According to DFT-PBEsol, orthorhombic Ca3SnF2 (Cmcm, #63) (remark: doubtful) has a conduction-band effective mass of 0.45 m₀.
At the DFT-PBEsol level, tetragonal Sc5Ag4Tl (P4/mmm, #123) shows a bulk modulus B of 88 GPa.
At the DFT (r2SCAN) level, tetragonal CeIrAl4Ga2 (P4/mmm, #123) shows an elastic stiffness constant C44 of 69.51 GPa, a Poisson's ratio ν_H in the Hill approximation of 0.251, an isotropic aggregate V_P of 5.364 km s⁻¹, a shear sound speed (polycrystalline) of 3.092 km s⁻¹ and a Debye characteristic temperature from elastic data of 388.1 K.
At the MACE-MPA-0 (machine-learned potential) level, orthorhombic TiWCo5NiAl4 (Pmmm, #47) shows an average volume per atom of 12.2 Å^3/atom.
According to DFT (r2SCAN), rhombohedral LaAlO3 (+4.5% shear strain between [0001] and [11-20]) has a conduction-band effective mass of 0.60 m₀.
At the AM05 level, tetragonal Li8Zn (I4/mmm, #139) shows a formation energy of -0.01 eV/atom.
At the HSE06+D3(BJ) level, triclinic C18H12F4 (P-1, #2) shows a formation energy of -0.23 eV/atom.
At the Stillinger-Weber (force field) level, rhombohedral ZnSe (R3m, #160) (+1.5% biaxial strain in the (0001) plane) shows an average volume per atom of 23.2 Å^3/atom. When unstrained ZnSe (F-43m) is measured, the volume is 22.55 Å³/atom (diffraction).
At the DFT (r2SCAN) level, monoclinic Pb3HgSSe3 (Cm, #8) shows an average volume per atom of 29.3 Å^3/atom.
According to MACE-MPA-0 (machine-learned potential), orthorhombic Si3GeC2 (Cmc21, #36) (-0.5% uniaxial strain along [100]) has a strain energy per atom of 0.189 meV atom⁻¹ and a uniaxial stress σ (positive in tension) of -0.855 GPa.
At the PET-OMat-S (machine-learned potential) level, orthorhombic CaMoN2 (Pmmn, #59) shows a lowest Γ-point phonon frequency excluding acoustic modes (imaginary reported as negative) of 109.8 1/cm.
According to r²SCAN-L, tetragonal Ta5Ni (P4/mmm, #123) has a N(E) within ~0.2 eV of E_F of 1.204 states/eV per atom.